Computed values

compound, symmetry, case, method, remark, result, expt.
rutile TaO2, -, -, LDA, -, electronic density of states near the Fermi level (within about 0.2 eV) 0.395 states/eV per atom, -
cubic SrTiO3, Pm-3m, -, optB88-vdW, -, computed E_gap 1.79 eV, "band gap = 3.2 eV (powder, photoelectrochemical photocurrent spectrum)"
wurtzite Si0.5Ge0.5, P6_3mc, -, PBEsol, -, V/N 21.4 Å³ per atom, -
ordered W0.5Mo0.5Te2, P-6m2, +3% (0001) biaxial strain, optB88-vdW, -, V/N 28.1 Å³ per atom, -
Al8 La2 Ni1, P4/mmm, under +1.12% shear between [001] and [110], PBE, -, mean NN distance 2.825 Å; minimum distance from Al to its nearest neighbors 2.538 Å; distance from Al to its farthest first-shell neighbor 3.227 Å, -
2H-SiC, P6_3mc, B4-type starting model, HSE06@PBE, -, computed minimum direct band gap 5.071 eV, "SiC (3C, F-43m): smallest direct gap = 5.8 eV (X5v-X1c critical point transition, assigned with band calculation, reflectivity)"
Nb2 O5, Pmm2, -1% (010) biaxial strain, PBEsol, -, cell parameter a 3.770 Å; lattice parameter b 7.362 Å; unit-cell parameter c 6.122 Å; ρ_calc 5.196 g/cm³; mean NN distance 1.909 Å; minimum distance from Nb to its nearest neighbors 1.877 Å, unstrained Nb2 O5 (phase not stated): density = 4.55 g/cm³
Co2WMoO8, P2, -3.6% uniaxial strain along [100], PBE, -, V/N 10.8 Å³ per atom, -
Li1 Nb1 O3, R-3c, -, LDA, doubtful: it includes the strain energy of another functional's geometry, enthalpy of formation -2.53 eV per atom, Li1 Nb1 O3 (R3c): formation enthalpy = -1338 kJ/mol
ordered Ba0.5Sr0.5MnO3, P-6m2, -, PBE, not the ground state, magnetic moment per atom 0.60 μB/atom, -
Bi1 Sb1 Se2 Te1, -, "2D form, +1% in-plane biaxial strain", HSE06@PBE, -, E_vac − E_VBM 6.02 eV, -
Br10 K3 O1 Re2, I4/mmm, -, PBEsol, "doubtful: the average over energy may be far from the value at the Fermi level itself, and can even change the other way", electronic density of states near the Fermi level (within about 0.4 eV) 0.335 states/eV per atom; near-E_F spin polarization -38.62 %, -
KAgSnF6, F-43m, -, PET-MAD-S 1.6 (machine-learned potential), -, V/N 18.5 Å³ per atom, -
Mg1 O4 Sn3, Cm, cell parameters taken from MgZn3O4, PBE, -, electronic density of states near the Fermi level (within about 0.2 eV) 0.086 states/eV per atom, -
ordered Hg0.5Zn0.5Se0.5Te0.5, R3m, +1.2% (0001) biaxial strain, PBE, -, strain energy E_s 2.159 meV atom⁻¹; avg. in-plane stress (+ = tension) 0.949 GPa, -
Ba2 Cu1 La2 O6, I4/mmm, -, vdW-DF-C09, doubtful: it includes the strain energy of another functional's geometry, enthalpy of formation -2.81 eV per atom, -